Task: estimate the revPBE result for BaSr (space group Pm-3m).
Answer: N(E) within ~0.4 eV of EF 1.156 states/eV per atom, Hill-averaged shear modulus GH 13.52 GPa, E_Hill 32.76 GPa, alloy formation energy referenced to the Im-3m phases of barium and strontium -1.311 meV atom⁻¹ and Poisson's ratio (Voigt–Reuss–Hill average) 0.212

Task: estimate the DFT-LDA result for the (11-20) surface of CdHg2S3 (space group P3m1) (6.2 Å film) (remark: doubtful: it includes the strain energy of another functional's geometry).
Answer: specific surface energy 0.45 J m⁻²

Q: What does r²SCAN+D3(BJ) give for a neutral S-on-Sn antisite (next to 6 Se) in Sn2SSe3 (space group P3m1) (24-atom cell)?
A: The calculated max. energy gap near EF is 0.878 eV and the calculated occupied-unoccupied gap is 0.878 eV.

Task: estimate the PET-OMat-S (machine-learned potential) result for the (101) surface of tetragonal Co2B (dicobalt boride) (space group I4/mcm, no. 140) (6.4 Å film).
Answer: specific surface energy 2.67 J m⁻²

Task: estimate the vdW-DF-C09 result for the neutral V_Ti defect in triclinic TiNbCN (space group P-1, no. 2) (32-atom cell, from the pure elements) (remark: doubtful: it includes the strain energy of another functional's geometry).
Answer: formation energy 5.00 eV

Task: estimate the DFT (PBEsol) result for the (001) surface of monoclinic GdGaO3 (gadolinium orthogallate) (space group C2/m, no. 12) (17.3 Å film).
Answer: EA 3.63 eV

Task: estimate the HSE06@PBE result for the (010) surface of orthorhombic Ga2AlSbAs2 (space group Imm2, no. 44) (18.8 Å film).
Answer: calculated bandgap 1.11 eV

Q: What does SevenNet-l3i5 (machine-learned potential) give for InAlGa2AsPSb2 (space group Cm)?
A: The volume per atom is 27.1 Å3/atom.

Task: estimate the DFT (r2SCAN) result for the neutral V_C defect (next to 3 Nb and 3 Zr) in trigonal ZrNb3C2N2 (space group P3m1, no. 156) (32-atom cell).
Answer: mean outward relaxation of the nearest neighbours around the defect 0.044 angstrom and maximum host-atom displacement 0.059 angstrom

Q: What does PET-OMat-S (machine-learned potential) give for tetragonal MnFe2Ni (space group P4/mmm, no. 123)?
A: The Hill-averaged shear modulus GH is 85.37 GPa, the E_Hill is 212.6 GPa, the single-crystal elastic constant C11 is 295.1 GPa, the single-crystal elastic constant C12 is 4.60 GPa, the single-crystal elastic constant C13 is 114.3 GPa and the single-crystal elastic constant C33 is 195.7 GPa.

Task: estimate the PBE+D3 result for beta-trisilicon tetranitride.
Answer: calculated max. energy gap near EF 4.237 eV and calculated occupied-unoccupied gap 4.237 eV
When Si3N4 (amorphous) is measured, the band gap is 5.0 eV (stoichiometric).

Task: estimate the PBE0@PBE result for a free-standing 2D crystal of orthorhombic germanium(II) sulfide (2 layers).
Answer: EA 2.85 eV
When GeS (Pnma) is measured, the electron affinity is 4.11 eV (photoemission ionisation energy minus band gap).

Q: What does optB88-vdW give for a sheet of 3R-TaS2 (space group R3m) (1 layer)?
A: The cleavage energy Ecl is 0.45 J m⁻².

Task: estimate the DFT (PBE) result for rhombohedral elemental bismuth (space group R-3m, no. 166) (remark: doubtful).
Answer: N(E) within ~0.2 eV of EF 0.078 states/eV per atom

Q: What does DFT (PBEsol) give for the neutral V_Ge defect (site 2 of 2) in orthorhombic SnGe2SiO8 (space group Imm2, no. 44) (36-atom cell)?
A: The total spin moment ms of the cell is 3.925 Bohr magnetons and the maximum atom-resolved spin moment is 0.683 Bohr magnetons.

Task: estimate the Vashishta (force field) result for the (100) surface of α-cristobalite silicon(IV) oxide (7.6 Å film).
Answer: specific surface energy 0.71 J m⁻²
As measured, SiO2 (amorphous) has a mean surface energy of 0.259 J/m² (296 K, heat of solution).